Q: What does DFT-r2SCAN give for the thallium tin chloride Tl2SnCl6 (Fm-3m, No. 225) (-2.4% isotropic strain within the (001) plane)?
A: The crystallographic density Dx is 5.004 g cm⁻³, the average nearest-neighbor distance ⟨dNN⟩ is 2.666 angstrom, the shortest Cl nearest-neighbour distance is 2.431 angstrom, the longest center-to-vertex distance in the Cl coordination polyhedron is 2.459 angstrom and the (001) out-of-plane strain is 2.480 %.

Task: estimate the DFT-PBEsol result for LaCuOSe (P4/nmm, No. 129) (+2% axial strain in the [100] direction).
Answer: ΔE vs. the undeformed cell 2.894 meV atom⁻¹ and uniaxial stress (tension positive) 2.704 GPa

Q: What does DFT-PBEsol give for AlB2-type TiB2?
A: The near-Fermi-level density of states (DOS, window half-width ≈ 0.2 eV) is 0.126 states/eV per atom.

Q: What does DFT (LDA) give for the iron oxide FeO (I-4m2, No. 119) (P = 1.5 GPa)?
A: The volume per atom is 10.1 Å^3/atom.
Measurements on FeO (R-3m) at ambient pressure find a volume of 10.04 Å³/atom (12 K, diffraction).

Q: What does DFT-PBE give for NaLiTe (P4/nmm)?
A: The GH is 14.31 GPa, the VRH Young's modulus is 35.73 GPa, the elastic stiffness constant C11 is 50.07 GPa, the elastic stiffness constant C12 is 6.02 GPa and the elastic stiffness constant C13 is 15.22 GPa.

Task: estimate the AM05 result for intermetallic MnFeCo3Ni3 (Pmmm, No. 47).
Answer: net magnetic moment μ 1.07 μB per atom

Q: What does DFT-r2SCAN give for Cu3Au-type Pt3Mn?
A: The near-Fermi-level density of states (DOS, window half-width ≈ 0.2 eV) is 0.693 states/eV per atom, the electron spin polarization in an energy window around EF is 21.09 % and the maximum atom-resolved spin moment is 4.065 Bohr magnetons.
Experimentally, it has an ordered moment of 3.72 μB (for Mn, Mn site, incompletely ordered alloy, polarized neutron diffraction).

Task: estimate the DFT-r2SCAN result for intermetallic Pb3Sn (C2/m, No. 12).
Answer: Fermi-level density of states 0.491 states/eV per atom